Calculated properties

We ran r²SCANh on tetragonal Sr₂RhTaO₆ (I4/m, tetragonal) and found that its calculated VBM–CBM gap is 2.60 eV. We ran DFT-HSE06 on orthorhombic SrSc₂Te₄ (Pnma, orthorhombic) and found that its calculated VBM–CBM gap is 1.08 eV. We ran DFT-r2SCAN on trigonal Sc₂TeO₆ (scandium tellurate) (P321, trigonal) and found that its calculated VBM–CBM gap is 3.72 eV. We ran DFT-HSE06 on orthorhombic HfAs₂ (hafnium diarsenide) (Pnma, orthorhombic) and found that its calculated VBM–CBM gap is 0.00 eV. We ran DFT-HSE06 on Cs8K8Pb15PdCl48 (P1) and found that its calculated VBM–CBM gap is 1.81 eV. We ran DFT-HSE06 on tetragonal LiHfON (P4/mmm, tetragonal) and found that its calculated VBM–CBM gap is 0.73 eV. When monoclinic Cu₂ZnSiSe₂S₂ (C2, monoclinic) is calculated with DFT-HSE06, the calculated VBM–CBM gap is 2.46 eV. When MgZn4Se5 (I-4) is calculated with r²SCAN+rVV10, the calculated VBM–CBM gap is 2.15 eV. We ran DFT-HSE06 on tetragonal Mg₂Cd₃TeS₄ (I4̄m2, tetragonal) and found that its calculated VBM–CBM gap is 1.77 eV. When tetragonal BePbP₂ (I4̄2d, tetragonal) is calculated with DFT-HSE06, the calculated VBM–CBM gap is 0.75 eV. When tetragonal ZnAl₂GeN₄ (I4̄2m, tetragonal) is calculated with an optimally tuned hybrid with spin-orbit coupling, the calculated VBM–CBM gap is 4.71 eV. We ran DFT-HSE06 on trigonal MgGeTeO₆ (P3̄1c, trigonal) and found that its calculated VBM–CBM gap is 4.78 eV. We ran HSEsol on monoclinic Ag₁₆BiIn₁₅Se₁₆S₁₆ (C2, monoclinic) and found that its calculated VBM–CBM gap is 1.20 eV. We ran r²SCAN+rVV10 on orthorhombic LaNi₄Pt (Cmmm, orthorhombic) and found that its calculated VBM–CBM gap is 0.00 eV. We ran DFT-r2SCAN on orthorhombic K₂CuSb (Cmcm, orthorhombic) and found that its calculated VBM–CBM gap is 1.33 eV. We ran DFT-HSE06 on rhombohedral Ac₆IrO₁₂ (R3̄, rhombohedral) and found that its calculated VBM–CBM gap is 2.12 eV. We ran DFT-r2SCAN on orthorhombic SrZn₂O₃ (Immm, orthorhombic) and found that its calculated VBM–CBM gap is 1.86 eV. When rhombohedral Zn₃In₂Se₆ (R3, rhombohedral) is calculated with DFT-HSE06, the calculated VBM–CBM gap is 1.87 eV. When monoclinic Ba₁₆Mn₇VO₃₂ (Cm, monoclinic) is calculated with r²SCANh, the calculated VBM–CBM gap is 1.66 eV. When hexagonal DyHCl₂ (P6₃/mmc, hexagonal) is calculated with DFT-HSE06 (remark: 4f levels left out), the calculated VBM–CBM gap is 5.38 eV. We ran DFT-HSE06 on tetragonal NiBe₃Cd₄Sn₈P₁₆ (I4̄, tetragonal) and found that its calculated VBM–CBM gap is 1.05 eV. We ran DFT-r2SCAN on trigonal TaGeSi (P3₂12, trigonal) and found that its calculated VBM–CBM gap is 0.00 eV. Measurements on TaGeSi (phase not stated) find a band gap of 0 eV (metallic, no gap). We ran DD-r²SCANH on triclinic FeSi₄P₄ (P1, triclinic) and found that its calculated VBM–CBM gap is 1.75 eV. In experiments on it, the band gap is 1.18 eV (powder, diffuse reflectance). When hexagonal Ti₄AlC₃ (P6₃/mmc, hexagonal) is calculated with DFT-PBEsol, the calculated VBM–CBM gap is 0.00 eV.